1. D024 Pd3Hf: DFT-r2SCAN cell volume per atom 15.8 A^3/atom [measured: volume 15.57 Å³/atom (diffraction)]
2. RuMoSi (space group P-62m, hexagonal): PET-OMat-S (machine-learned potential) cell volume per atom 14.1 A^3/atom